Computed values

Task: estimate the r2SCAN result for Ga2Co2S5 (No. 5).
Answer: volume 20 Å³ per atom

Q: What does r2SCAN+rVV10 give for Zn2Lu2Cs3Cl13 (No. 5)?
A: The volume is 28 Å³ per atom.

Task: estimate the r2SCAN result for Mn2Mg3CaN4 (No. 156).
Answer: volume 12 Å³ per atom

Task: estimate the r2SCAN+rVV10 result for NbCsSe3 (No. 186).
Answer: volume 30 Å³ per atom

Task: estimate the r2SCAN result for AlCoSi (No. 129).
Answer: volume 14 Å³ per atom

Task: estimate the r2SCAN+rVV10 result for HoBi (Fm-3m).
Answer: volume 30 Å³ per atom
Experiment gives it a volume of 30.20 Å³/atom (diffraction).

Q: What does r2SCAN+rVV10 give for NbCuI6 (No. 2)?
A: The volume is 35 Å³ per atom.

Q: What does r2SCAN give for NiSe (No. 194)?
A: The volume is 16 Å³ per atom.

Q: What does HSEsol give for NbLiI2Br4 (No. 5)?
A: The volume is 32 Å³ per atom.

Task: estimate the r2SCAN result for RhBC2N2 (No. 115).
Answer: volume 9 Å³ per atom

Task: estimate the r2SCAN result for Sc3SbTe3 (No. 38).
Answer: volume 29 Å³ per atom

Q: What does r2SCAN+D4 give for P2S8 (C2/c)?
A: The volume is 25 Å³ per atom.

Q: What does r2SCAN+rVV10 give for TaKSe3 (No. 36)?
A: The volume is 27 Å³ per atom.

Q: What does r2SCAN+rVV10 give for TiSc2O5 (No. 9)?
A: The volume is 11 Å³ per atom.

Q: What does r2SCAN+rVV10 give for Li5NBr2 (No. 123)?
A: The volume is 20 Å³ per atom.

Task: estimate the r2SCAN result for Y2MgGeO6 (R3).
Answer: volume 11 Å³ per atom

Task: estimate the r2SCAN result for NiAs-type MgTe.
Answer: volume 26 Å³ per atom
In the lab, MgTe (P63mc) shows a volume of 32.42 Å³/atom (diffraction).

Q: What does r2SCAN+rVV10 give for CrSbO4 (No. 109)?
A: The volume is 11 Å³ per atom.

Q: What does r2SCAN give for Ti2AuC (P63/mmc)?
A: The volume is 14 Å³ per atom.

Task: estimate the r2SCAN result for Rb2GeF6 (No. 186).
Answer: volume 16 Å³ per atom
As measured, Rb2GeF6 (P63mc) has a volume of 16.35 Å³/atom (diffraction).

Task: estimate the r2SCAN+U result for FeP2O7 (No. 5).
Answer: volume 12 Å³ per atom

Task: estimate the r2SCAN+rVV10 result for tetragonal MoSrO4.
Answer: volume 14 Å³ per atom
As measured, MoSrO4 (I41/a) has a volume of 14.55 Å³/atom (diffraction).

Task: estimate the r2SCAN+U result for V4NbO5 (No. 12).
Answer: volume 10 Å³ per atom

Q: What does r2SCAN+rVV10 give for LiCs2I3 (No. 63)?
A: The volume is 44 Å³ per atom.